How well do first-principles methods describe Pr3Sb5O12 (I-43m)?

Volume: calculated: r2SCAN 17.15 Å³/atom | lab: 16.80 Å³/atom (diffraction)